Simulation summary

At the r²SCAN+rVV10 level, Br$_{2}$Cl$_{2}$Re [Fdd2] shows a ΔH$_{f}$ of -0.60 eV per atom.
According to r2SCAN, AgO$_{4}$Pb$_{2}$ [R$\bar{3}$m] has a calculated smallest valence-to-conduction band separation at the same k-point of 0.63 eV.
According to HSE06, TbOsO4 [P21/c] (remark: 4f levels left out) has a calculated smallest valence-to-conduction band separation at the same k-point of 2.23 eV and a calculated band gap in the presence of spin-orbit coupling of 1.75 eV.
At the r²SCAN+U level, Sc3WO6 [R32] shows a shear modulus G of 75 GPa and a tensile modulus of 199 GPa.
At the r2SCAN level, Ba2WPN5 [Pnma] shows an E$_{coh}$ per atom of 5.38 eV per atom.
According to HSE06 fit to orders, FeO$_{3}$Rh [P6$_{3}$/mmc] (transition: Néel) has a Curie–Weiss temperature Θ$_{CW}$ from a spin-model fit to HSE06 energies of magnetic orders of -1517 K.
According to HSE06, β-InSe [P63/mmc] has a calculated smallest valence-to-conduction band separation at the same k-point of 1.20 eV and a calculated band gap in the presence of spin-orbit coupling of 1.17 eV. When it is measured, the band gap is 1.34 eV (as the energy of the lowest free exciton, at 17 K, by optical absorption, on a single crystal) and the band gap is 1.34 eV (single crystal, 17 K, optical absorption edge).
At the r2SCAN level, BaMnSe$_{2}$ [Pnma] shows a highest magnetic moment on any atom of 4.17 μB, a volume magnetization μ$_{0M}$ of 0.00 T and an energetic preference for ferromagnetism over the lowest-lying alternative ordering of -102.1 meV per magnetic atom.
At the r2SCAN level, the (102) surface of Sr3YCu8O16 [P-4] shows an E$_{surf}$ of 1.28 J/m^2.
At the HSE06 level, NiCO$_{3}$·5H$_{2}$O [P1] shows a calculated smallest valence-to-conduction band separation at the same k-point of 5.86 eV.
At the r²SCAN+U+rVV10 level, F$_{7}$FeGe [P2$_{1}$/m] shows a mean atomic volume of 13.0 A^3/atom.
According to r²SCAN+rVV10, BaBiFS$_{2}$ [P4/nmm] has a net magnetic moment μ of 0.00 μB per atom.
According to r2SCAN, Hf$_{2}$O$_{5}$Pd [P2$_{1}$/c] has a ΔH$_{f}$ of -2.84 eV per atom.
According to r2SCAN, Ag$_{2}$O$_{3}$Pt [C2/m] has a calculated energy band gap of 0.17 eV.
According to r2SCAN, BaMo$_{2}$O$_{6}$ [P2$_{1}$2$_{1}$2$_{1}$] has a net magnetic moment μ of 0.00 μB per atom.
At the r2SCAN level, the (311) surface of Mn2NiSn [F-43m] shows an E$_{surf}$ of 1.12 J/m^2.
At the r2SCAN level, Cu$_{3}$Ru$_{2}$ [Immm] shows a ΔH$_{f}$ of 0.32 eV per atom.
At the r²SCAN+rVV10 level, Mg$_{3}$N$_{2}$Se$_{2}$V [Cmcm] (remark: the magnetic order is undecided) shows a net magnetic moment μ of 0.00 μB per atom.
According to r2SCAN, MoN$_{2}$Zn [R3m] has a net magnetic moment μ of 0.00 μB per atom.
At the r²SCAN+rVV10 level, CuMg3SbF5 [P21] shows a mass density of 4.49 g/cc, an E$_{compound}$ − E$_{competing}$ phases of 68 meV atom⁻¹, an E$_{coh}$ per atom of 4.57 eV per atom and a Fermi-level density of states of 0.07 per eV per atom.
At the r²SCAN+rVV10 level, Gd2SnO5 [Pbam] shows a ΔH$_{f}$ of -3.13 eV per atom.
According to HSE06, rock-salt OSr has a calculated energy band gap of 4.79 eV. When it is measured, the band gap is 5.8 eV.
At the r²SCAN+U level, Mo$_{2}$O$_{8}$Tc [C2/m] shows a calculated smallest valence-to-conduction band separation at the same k-point of 1.43 eV.
According to r2SCAN, C$_{3}$Mo$_{2}$N$_{2}$Ti$_{3}$ [P6$_{3}$/mmc] has a ΔH$_{f}$ of -1.07 eV per atom.